Simulation summary

- L12 MnPt3 [Pm-3m], (111) surface, 6.8 Å film: r2SCAN net magnetic moment 1.2 μB/atom
- nickel niobium oxide NiNbO4 [P2/c, no. 13], (001) facet, 9.9 Å film: PBEsol net magnetic moment 0.2 μB/atom
- FeCoPtNi [Pmm2], (110) surface, 8.4 Å film: PBEsol net magnetic moment 1.4 μB/atom
- CoAg intermetallic [P-6m2, no. 187], (11-20) facet, 5.4 Å film: PBE net magnetic moment 0.9 μB/atom
- FeCo intermetallic [Pm-3m, no. 221]: PBEsol net magnetic moment 2.2 μB/atom; vs experiment: saturation moment per atom = 2.42 μB (ordered alloy)
- Mn2SiGe [P21]: r2SCAN net magnetic moment 1.0 μB/atom; vs experiment: MnSi0.5Ge0.5 (alloy, B20 cubic chiral, P213): saturation moment per atom = 0.5 μB (high-field magnetization)
- tricobalt boride (Co3B) [Pnma, no. 62], (001) facet, 10.9 Å film: PBEsol net magnetic moment 0.9 μB/atom
- B2 iron rhodium(110) surface, 6.3 Å film: RPBE net magnetic moment 2.1 μB/atom